First-principles data

Within DFT-HSE06, Ba2Nb2O10Te (space group Pbca) is found to have a calculated bandgap energy of 4.98 eV. Bi2Li2Sr (space group P4/nmm) was studied in DFT-HSE06, where its calculated bandgap energy equals 0.00 eV. Pt2RbSe3 (space group R-3m) was studied in DFT-HSE06, where its calculated bandgap energy equals 1.68 eV. Within DFT-HSE06, Ga3O7V (space group R3m) is found to have a calculated bandgap energy of 5.00 eV. Ho2TeSe2 (space group Immm) was studied in r2SCAN+rVV10 (remark: 4f levels left out), where its calculated bandgap energy equals 1.66 eV. Fr3As2Cl9 (space group Pnma) was studied in DFT-HSE06, where its calculated bandgap energy equals 3.33 eV. AgAsO3 (space group R-3) was studied in DFT-r2SCAN, where its calculated bandgap energy equals 1.02 eV. HfO4Sr2 (space group P42/ncm) was studied in an optimally tuned hybrid with spin-orbit coupling, where its calculated bandgap energy equals 6.32 eV. K2PbBi2 (space group C2/m) was studied in DFT-HSE06 (remark: without spin-orbit coupling), where its calculated bandgap energy equals 0.26 eV. Within DFT-r2SCAN, BaGa4O7 (space group C2/c) is found to have a calculated bandgap energy of 3.09 eV. Ni(SCN)2 (space group C2/m) was studied in r2SCAN+rVV10, where its calculated bandgap energy equals 1.48 eV. As measured, Ni(SCN)2 (C2/m) has a band gap of 2.5 eV (powder, diffuse reflectance). Within DFT-HSE06, Br6Na3Sm (space group R3) (remark: 4f levels left out) is found to have a calculated bandgap energy of 5.53 eV. Within DFT-HSE06, CsGaP (space group Immm) is found to have a calculated bandgap energy of 0.26 eV. Within DFT-r2SCAN, Ga2Ta3 (space group P4/mbm) is found to have a calculated bandgap energy of 0.00 eV. Within DD-r2SCANH with spin-orbit coupling, KLi2AsSe4 (space group I-42m) is found to have a calculated bandgap energy of 2.33 eV. Within DFT-HSE06, BiErO3 (space group R3c) (remark: 4f levels left out) is found to have a calculated bandgap energy of 4.22 eV.